Calculated properties

silver aluminum disulfide [P-4m2, tetragonal], under 1.5 GPa by r²SCAN => cell volume per atom 20.8 Å^3/atom; vs observed: AgAlS2 (P3m1) at ambient pressure: volume = 18.14 Å³/atom (diffraction)
BaScS2F [P4/mmm, tetragonal] by PBEsol => θD^el 402.8 K
Nb2CN [Pmma, orthorhombic] by HSE06 => calculated VBM–CBM gap 0.00 eV
LiYS2 [P4/mmm, tetragonal] by SCAN0 => calculated VBM–CBM gap 2.20 eV
SnSiC2 [Cm] by r²SCAN => highest zone-center phonon frequency of the computed cell 925.0 cm⁻¹, excess enthalpy over a mechanical mixture of Imm2 SiC and Imm2 SnC 88.82 meV per atom
iron diarsenide [Pnnm, orthorhombic] by PBEsol (remark: without LO-TO splitting) => highest-frequency Γ mode without LO–TO splitting 342 cm⁻¹
Sc2ZrGaC [P4/mmm, tetragonal] by PET-OMat-S (machine-learned potential) => formation enthalpy -0.67 eV/atom
La2C [P4/mmm, tetragonal] by WC => DOS near EF (about ±0.2 eV) 0.841 states/eV per atom, Fermi velocity averaged over the Fermi surface 3.725 10⁵ m/s
FrBiBr6 [R-3, rhombohedral], (11-20) biaxial strain, ε∥ = +2.25%, ε⊥ = 0 by r²SCAN+rVV10 => E_strain 3.463 meV per atom, average in-plane stress (tensile positive) 0.649 GPa
Li2Al2SSe3 [C2, monoclinic] by HSE06 => formation enthalpy -1.28 eV/atom
La2AlNiO6 [C2/m, monoclinic] by HSE06 => maximum local spin moment 0.908 μB
PbGe [P6_3mc, hexagonal], using the SnGe cell parameters by r²SCAN+SOC => DOS near EF (about ±0.2 eV) 0.079 states/eV per atom
Cs2NaInBr4 [P2/m], on the lattice of Cs2NaInI4 by r²SCAN => lowest optical phonon frequency at Γ (imaginary shown as negative) -59.31 cm⁻¹, mean high-frequency relative permittivity 2.718, zero-frequency electronic refractive index (directional average) 1.649
AgIn4AlSe8 [P-42m, tetragonal] by PET-OMAD-S (machine-learned potential) (remark: without LO-TO splitting) => highest-frequency Γ mode without LO–TO splitting 355 cm⁻¹
Rb2AlF6 [P-3m1, trigonal] by WC => elastic stiffness coefficient c33 30.83 GPa, elastic stiffness coefficient c44 9.92 GPa, isotropic Poisson ratio (VRH) 0.318, polycrystalline longitudinal elastic wave velocity vl 3.331 km/s, isotropic aggregate VS 1.721 km/s, θD^el 231.8 K
tetragonal zircon BiVO4 [I41/amd] by r²SCAN => cell length a 7.304 Å, unit-cell parameter c 6.441 Å, mass per unit volume 6.262 g/cc, mean nearest-neighbour distance 1.825 Å, mean bond length at the Bi site for 8-fold coordination 2.448 Å; vs observed: a = 7.305, c = 6.463 Å (300 K, synchrotron powder XRD), density = 6.25 g/cm³ (dreyerite, X-ray)